First-principles data

Compound	Space group	Case	Functional	Result	lab value
Ca4Bi2O	I4/mmm	+3% shear strain between [100] and [001]	LDA (VWN)	calculated min. direct gap 1.047 eV	-
C₂NaO₂	C2/m, monoclinic	-	DD-RSH-CAM	calculated min. direct gap 6.125 eV	-
Hg₂PbSe₅Zn₂	I4̄m2, tetragonal	-	r2SCAN	calculated min. direct gap 0.911 eV	-
Ba₂CaS₄Sr	Cmmm, orthorhombic	-	WC	calculated min. direct gap 2.086 eV	-
Ba3Sc2Cu2O5S2	I4/mmm	-1.5% uniaxial strain along [001]	r2SCAN50	calculated min. direct gap 5.898 eV	unstrained Ba3Sc2Cu2O5S2 (I4/mmm): band gap = 3.24 eV (powder, diffuse reflectance)
Ga6AlP5As2	R3m	-	HSE12	calculated min. direct gap 2.434 eV	-
Hg₂In₃Na₃Te₈	P4̄, tetragonal	-	PBE0	calculated min. direct gap 1.845 eV	-
tetragonal yttrium niobate	-	+2.4% biaxial strain in the (001) plane	HSE06	calculated min. direct gap 5.495 eV	unstrained YNbO4 (C2/c): optical gap = 4.3 eV (luminescence excitation spectrum)
K3GeSe3	C2/m	-3.6% biaxial strain in the (010) plane, other dimensions held	AK13	calculated min. direct gap 2.810 eV	-
AlTe (aluminum monotelluride)	Fmm2, orthorhombic	-	HSE12	calculated min. direct gap 2.775 eV	-
Li2SiS3	Cmc21	at 6 GPa	DSH	calculated min. direct gap 5.245 eV	-
Al₂As₄Sr₃	C2/c, monoclinic	+1.5% biaxial strain in the (100) plane, other dimensions held	PBEsol	calculated min. direct gap 1.114 eV	-
GeI₆InSb	P312, trigonal	-	HSE06	calculated min. direct gap 1.593 eV	-
CdMg₂S₂Se	R3m, rhombohedral	at 2 GPa	HISS	calculated min. direct gap 3.112 eV	-
Ag₂KO₄Rb	Amm2, orthorhombic	at 10 GPa	r2SCAN0	calculated min. direct gap 3.708 eV	-
I₅K₂P	I4mm, tetragonal	-	HSE06	calculated min. direct gap 2.640 eV; hole effective mass (harmonic mean over directions) 1.503 m_e	-
N₃WY	R3c, rhombohedral	-	HSE06	calculated min. direct gap 2.598 eV	-
Br₇RbSc₂	Cmmm, orthorhombic	-	HSE06	calculated min. direct gap 2.999 eV	-
tetragonal scheelite bismuth vanadate	-	+2% biaxial strain in the (001) plane, other dimensions held	GW (G0W0 from PBEsol)	calculated min. direct gap 3.668 eV	-
RbLaSe2	R-3m	-	LDA	calculated min. direct gap 2.346 eV	-
CaS₃Sr₂	P3̄m1, trigonal	-	evGW0@r2SCAN	calculated min. direct gap 5.193 eV	-
Be₅CdTe₆	P31m, trigonal	-	LDA	calculated min. direct gap 2.297 eV	-
CuAu-type GaInP₂	-	+0.5% uniaxial strain along [001]	LDA	calculated min. direct gap 0.696 eV	unstrained Ga0.5In0.5P (alloy, F-43m): band gap = 1.9 eV (298 K, direct, random alloy (disordered Ga/In))
BaO₃Pd	P6₃mc, hexagonal	-2.4% uniaxial strain along [11-20]	HSE06	calculated min. direct gap 3.513 eV	-